Calculated properties

crystal  symmetry  case  theory  remark  result  measured
SrGa2Te4  Cccm  -  GLLB-SC  -  hole mass (harmonic mean over directions) 0.309 m_e  -
α-TeVO4  P2_1/c  +1.5% (100) biaxial strain  HSEsol  -  magnetic moment 0.2 μB per atom  -
RuNi3Ge2Si2  Amm2  -1% strain applied along the [010] axis  r2SCAN  -  density of states within about 0.2 eV of the Fermi level 0.196 states/eV per atom; energy relative to the unstrained cell 0.280 meV/atom; uniaxial stress, positive in tension -0.481 GPa  -
CsRbBr2I4  R-3m  -  HSE06  -  calculated smallest direct gap 2.712 eV; shear modulus (Hill average) 2.34 GPa; Young's modulus (Hill average) 6.28 GPa; elastic constant C11 10.40 GPa; elastic constant C12 6.48 GPa; elastic constant C13 0.88 GPa  -
Sn6Al2PN  C2/m  -  PBEsol  -  density of states within about 0.2 eV of the Fermi level 0.431 states/eV per atom  -
PbGe2SSe2  Imm2  -  SOGGA11  doubtful: it relaxed to a cell whose proportions differ from the given one's by over 8%  formation energy -0.2 eV per atom  -
CO2  P42/mnm  at 1 GPa  rev-vdW-DF2  -  volume 13 Å³ per atom  CO2 (Pa-3) at ambient pressure: volume 14.82 Å³/atom (150 K, diffraction)
lanthanum hexaboride (LaB6)  Pm-3m  -  r2SCAN  -  density 4.726 g/cm³; mean distance to the nearest neighbour 1.859 Å; lattice constant a 4.152 Å; mean distance from the La site to its 24 nearest neighbours 3.051 Å  density 4.76 g/cm³, a = 4.157 Å (CaB6 type)
HfZrTaS6  Cm  -  rVV10  -  formation energy -1.5 eV per atom  -
AgFe2SbTe4  Ama2  -  r2SCAN+rVV10  not the ground state  density of states within about 0.4 eV of the Fermi level 0.466 states/eV per atom; spin polarisation near the Fermi level -52.12 %; largest spin moment on one atom 3.440 μB  -
LaBi2O4Cl  P4/mmm  -0.5% (001) biaxial strain  r2SCAN  -  electron effective mass 0.30 electron masses  -
Ni6CoSi7  P4/mmm  -1.5% equibiaxial strain in (100), other strain components zero  r2SCAN+rVV10  -  calculated band gap 0.0 eV  -
Sn6BiAs  R3m  -  r2SCAN+rVV10  doubtful: it includes the strain energy of another functional's geometry  formation energy 0.1 eV per atom  -
copper dioxide (CuO2)  R-3m  -  LDA (VWN)  -  density of states within about 0.2 eV of the Fermi level 0.908 states/eV per atom; mean Fermi velocity 2.247 10⁵ m/s  -
Fe7Pd  I4/mmm  -  vdW-DF2  -  magnetic moment 2.3 μB per atom  -
perovskite Ti3AlN  -  +1.2% strain applied along the [001] axis  PBEsol+DMFT  -  calculated band gap 0.0 eV  -
NbInF3  Pm-3m  -  PET-MAD-S 1.6 (machine-learned potential)  -  volume 16 Å³ per atom  -
CsTcF6  R-3m  -  PBEsol  doubtful: a missing or small moment may come from starting with too little spin, or none  formation energy -2.3 eV per atom  -
ZnHg2STe2  P3m1  -  PBEsol  without LO-TO splitting  highest zone-center phonon 253 cm⁻¹  -
Y5Ga3N8  C222  -  PET-OMat-S (machine-learned potential)  -  volume 13 Å³ per atom  -
Ba6CdAu  I4/mmm  -  PBEsol  -  formation energy -0.2 eV per atom  -
Li5MnPt6  Immm  -  r2SCAN  not the ground state  longitudinal speed of sound in a polycrystal 3.733 km/s; transverse speed of sound in a polycrystal 1.955 km/s; elastic Debye temperature 271.4 K  -
Rb4KNaSb2  P-6m2  -  HLE17  -  hole mass (harmonic mean over directions) 1.774 m_e  -
TiMo2AlC2 MAX phase  -  -  MACE-MPA-0 (machine-learned potential)  -  shear modulus (Hill average) 126.5 GPa; Young's modulus (Hill average) 318.8 GPa; elastic constant C11 420.3 GPa; elastic constant C12 130.8 GPa; elastic constant C13 148.3 GPa; elastic constant C33 313.2 GPa  -